First-principles data

* calcium tin antimonide Ca₂SnSb (No. 38), +2.4% biaxial strain in the (010) plane: MACE-MPA-0 (machine-learned potential) volume 31.1 Å³/atom
* ruthenium iron nitride RuFe₃N (No. 5): PET-OMat-S (machine-learned potential) volume 11.4 Å³/atom
* V₂OTeI₂ (No. 99), at 8 GPa: rev-vdW-DF2 volume 19.8 Å³/atom
* strontium ruthenium titanium oxide Sr₂RuTiO₆ (No. 123): MACE-MPA-0 (machine-learned potential) volume 12.4 Å³/atom
* lanthanum gadolinium oxide (LaGdO₃) (No. 156): DFT (PBEsol) volume 14.9 Å³/atom
* lanthanum(III) fluoride (LaF₃) (No. 62), -0.5% uniaxial strain along [100]: PET-OMat-S (machine-learned potential) volume 14.6 Å³/atom [measured: unstrained LaF3 (P-3c1): volume = 13.69 Å³/atom (diffraction)]
* LaSVO₆ (No. 15): PBE+U volume 12.2 Å³/atom
* Cs₂LiSbI₆ (No. 225), -1.5% biaxial strain in the (001) plane: DFT (r2SCAN) volume 42.5 Å³/atom
* potassium trifluorocobaltate(II) (KCoF₃) (No. 123), at 3 GPa: MACE-MPA-0 (machine-learned potential) volume 13.6 Å³/atom [measured: KCoF3 (Pm-3m) at ambient pressure: volume = 13.49 Å³/atom (diffraction)]
* LiBSe₂ (No. 8), at 15 GPa: DFT (PBE) volume 14.9 Å³/atom
* CdMgAsCl (No. 156): DFT-LDA volume 26.5 Å³/atom
* Co2Ni2AlSi7 (Fmm2): DFT (r2SCAN) volume 12.9 Å³/atom
* cadmium chromium silicide CdCrSi (No. 5): SevenNet-l3i5 (machine-learned potential) volume 17.5 Å³/atom
* ordered Si₀.₅Sn₀.₅ (No. 216): CHGNet 0.3.0 (machine-learned potential) volume 27.8 Å³/atom
* ordered BaSi₁.₅Ge₀.₅ (No. 44): DFT (PBEsol) volume 25.4 Å³/atom
* Hf-Zr-Al compound Hf₂Zr₃Al (No. 155): PET-OMat-S (machine-learned potential) volume 21.8 Å³/atom
* Mn-Fe-Pd-Ni compound MnFe₂Pd₄Ni₅ (No. 25): SevenNet-l3i5 (machine-learned potential) volume 12.7 Å³/atom
* lead copper hydride Pb₂CuH₆ (No. 139): DFT (PBEsol) volume 10.5 Å³/atom
* ordered Ga₀.₂Al₀.₈Sb (No. 44), -0.75% biaxial strain in the (010) plane: DFT (PBEsol) volume 28.9 Å³/atom
* ordered Sn₃.₅Ge₁.₅Pb (No. 156): DFT (PBE) volume 34.3 Å³/atom
* Ga₂AlPAs₂ (No. 156), +0.75% biaxial strain in the (11-20) plane: SCAN volume 22.1 Å³/atom
* scandium gallium nitride Sc₂GaN₃ (No. 164), -2.4% uniaxial strain along [11-20]: PET-MAD-S 1.6 (machine-learned potential) volume 10.5 Å³/atom
* ordered MoS₁.₅Te₀.₅ (No. 156), +4.5% uniaxial strain along [0001]: PET-OMAD-S+D3(BJ) (machine-learned potential) volume 18.4 Å³/atom
* tungsten rhenium sulfide W₃ReS₈ (No. 187): GFN1-xTB (tight binding) (remark: doubtful: it relaxed to a cell whose proportions differ from the given one's by over 8%) volume 17.2 Å³/atom
* hafnium tantalum molybdenum carbide HfTaMoC₃ (No. 12): PET-MAD-S 1.6 (machine-learned potential) volume 11.2 Å³/atom
* PbSnSSe (No. 25), -4.5% uniaxial strain along [001]: PET-OMat-S (machine-learned potential) volume 27.7 Å³/atom
* V2WP3 (P-62c): DFT (r2SCAN) volume 13.7 Å³/atom
* barium zirconium titanium oxide Ba₂ZrTiO₆ (No. 99): PET-OMAD-S (machine-learned potential) volume 13.7 Å³/atom
* ruthenium palladium nickel germanide RuPd₂NiGe₄ (No. 6): DFT (PBEsol) volume 14.8 Å³/atom
* Al₂BN₃ (No. 186), at 8 GPa: DFT (r2SCAN) volume 8.7 Å³/atom
* ErBi2O4Cl (P4/mmm): MACE-MPA-0 (machine-learned potential) volume 17.1 Å³/atom [measured: volume = 16.37 Å³/atom (diffraction)]
* Sn (Pm-3m), at 2 GPa: GFN1-xTB (tight binding) volume 23.9 Å³/atom [measured: Sn (I41/amd) at ambient pressure: volume = 27.06 Å³/atom (298 K, diffraction)]